ordered Sn0.25Si0.75O2 [P3] / RPBE / computed direct band gap: 3.643 eV
BiVO4 [P4/nbm], +2.4% uniaxial strain along [100], other dimensions held / B3LYP / computed direct band gap: 2.754 eV
SnO2 [P6222] / PBE+D3(BJ) / computed direct band gap: 2.057 eV [measured: SnO2 (rutile, P42/mnm): band gap = 3.7 eV]
SnSi2C3 [Cm], +1.5% biaxial strain in the (001) plane / HSE06@PBE / computed direct band gap: 2.223 eV
glaserite-type K3NaSe2O8, -1.5% uniaxial strain along [1-100] / HSE06@PBE / computed direct band gap: 5.990 eV
ordered HfS1.5Se0.5 [P3m1] / GW (G0W0@LDA) / computed direct band gap: 2.119 eV
1T-HfS2 [P-3m1], -3% biaxial strain in the (0001) plane / GW (G0W0@PBE) / computed direct band gap: 2.469 eV
zinc-blende AlP [F-43m] / GW (G0W0@PBE) / computed direct band gap: 3.952 eV [measured: smallest direct gap = 3.6 eV (cubic, 4.2 K, at Γ point)]
rock-salt rubidium fluoride / GW (G0W0@LDA) / computed direct band gap: 9.118 eV [measured: band gap = 10.3 eV (NaCl structure)]
Pb2ZrHfO6 [P4mm], -0.5% biaxial strain in the (001) plane / PBEsol / computed direct band gap: 2.617 eV
Rb4HgP2 [R-3m], on the lattice of K4HgP2 / PBE0@PBE / computed direct band gap: 2.604 eV
RbBiO2 [R-3m] / PBEsol / computed direct band gap: 1.552 eV
wurtzite boron nitride, +3% uniaxial strain along [0001], other dimensions held / GW (G0W0@PBE) / computed direct band gap: 9.658 eV [measured: BN (hexagonal (layered), P63/mmc): smallest direct gap = 6.42 eV (film, 300 K, photocurrent excitation spectroscopy)]
titanium orthosilicate (TiSiO4) [P2], -1.2% uniaxial strain along [010] / HSE06 / computed direct band gap: 5.331 eV
Ge2Sb2STe4 [R3m] / rev-vdW-DF2 / computed direct band gap: 0.587 eV
HfTiO4 [P-4m2], on the lattice of HfZrO4 / SCAN / computed direct band gap: 2.705 eV
GST124 (GeSb2Te4), two-dimensional structure / HSE06@PBE / computed direct band gap: 0.887 eV
zinc oxide (ZnO) [P42/mnm] / PBE / computed direct band gap: 0.856 eV [measured: ZnO (P63mc): band gap = 3.2 eV (300 K)]
BaSr2TiMoO8 [R3m] / PBEsol / computed direct band gap: 2.927 eV
YGe2GaSe5 [P3m1] / rVV10 (remark: doubtful: the gap is so narrow that the bands may be crossed or inverted) / computed direct band gap: 0.418 eV
SnPtS4 [C2/m], +3% biaxial strain in the (001) plane, other dimensions held / GLLB-SC / computed direct band gap: 1.652 eV
Hf2ZrSe5Te [Cm], +3% biaxial strain in the (100) plane, other dimensions held / PBE+D3(BJ) (remark: doubtful: the gap is so narrow that the bands may be crossed or inverted) / computed direct band gap: 0.244 eV
CsNaMgSe2 [P-4m2] / HSE06@PBE / computed direct band gap: 2.572 eV
NaLiNb2O6 [R3], -1.6% uniaxial strain along [0001] / HSE06@PBE / computed direct band gap: 5.240 eV